First-principles data

[AMSET without the carriers' screening of phonons (r2SCAN's bands fitted to HSE06's, with spin-orbit coupling)] SSiTe [P-1], temperature: 600, bands: hse06, carriers: holes, doping: 19: mobility of holes at 600 K by AMSET = 4 cm²/(V s), mobility of holes at 600 K by AMSET along the second-best axis = 4 cm²/(V s), share of polar phonons in the pure crystal's scattering of holes at 600 K = 65 %, rate at which polar phonons scatter holes in the pure crystal at 600 K = 129.5 per ps, mobility with 10¹⁹ holes per cm³ at 600 K by AMSET = 2 cm²/(V s), conductivity with 10¹⁹ holes per cm³ at 600 K by AMSET = 4 S/cm
[DFT (PBEsol)] sulvanite Cu3NbTe4 [P-43m], temperature: 300: lattice thermal conductivity in its best direction at 300 K by the Boltzmann equation in PBEsol = 5.53 W/(m K), mean lattice thermal conductivity with one isotope of each element at 300 K by the Boltzmann equation in PBEsol = 5.64 W/(m K), share of the heat-carrying phonons' scattering that is by four-phonon collisions at 300 K by the Boltzmann equation in PBEsol = 10.4 %, free path beyond which half of the heat is carried at 300 K by the Boltzmann equation in PBEsol = 78.1 nm, lattice thermal conductivity along a at 300 K by the Boltzmann equation in PBEsol = 5.53 W/(m K), lattice thermal conductivity along b at 300 K by the Boltzmann equation in PBEsol = 5.53 W/(m K)
[r2SCAN, from the Fermi surface] Sc3Sb2Se [Immm]: mean plasma frequency = 3.63 eV
[r2SCAN meta-GGA] orthorhombic perovskite CrLaO3: energy of formation = -3.19 eV per atom [experimental value: formation enthalpy -1536 kJ/mol (298.15 K, from solid-state cell emf measured at 875-1175 K)]
[DD-r2SCANH] chalcopyrite-type LiN2P: excess of the least direct gap over the band gap by DD-r2SCANH = 0.91 eV
[r2SCAN meta-GGA] CoLi4O6Te [C2] (remark: the magnetic order is undecided): largest atomic moment = 2.52 μB, magnetisation = 0.32 T
[DD-RSH-CAM with spin-orbit coupling] FeSi-type RuSi [P2_13]: calculated band gap = 0.40 eV [experimental value: band gap 0.31 eV (activated resistivity)]
[DFT (PBEsol)] cubic Laves phase CaPd2: phonon-limited resistivity at 300 K along the best direction = 17.84 μΩ cm, ratio of the highest to the lowest resistivity by direction = 1.00, phonon-limited resistivity at 77 K by Ziman's formula = 3.49 μΩ cm, rise of the phonon-limited resistivity with temperature at 300 K = 0.348 % per K, Drude lifetime of the electrons at 300 K = 16.6 fs, plasma energy in PBEsol = 4.07 eV
[derived from HSE06, and from the Bethe-Salpeter equation (on r2SCAN's bands, from G0W0's gap), with any spin-orbit correction] Cs2NaHoCl6 [Fm-3m]: photon energy of the first bright exciton, with its try's spin-orbit shift = 7.18 eV
[r2SCAN+rVV10] Ba3Sn2 [P4_32_12]: lattice thermal conductivity in its best direction at 300 K by the Boltzmann equation in r2SCAN = 0.85 W/(m K)
[r2SCAN meta-GGA] Cr3SiTa2 [P6_3/mmc]: volume = 13.6 Å³ per atom
[r2SCAN+rVV10] P3SZr2 [P4mm]: shear modulus = 77 GPa, Young's modulus = 194 GPa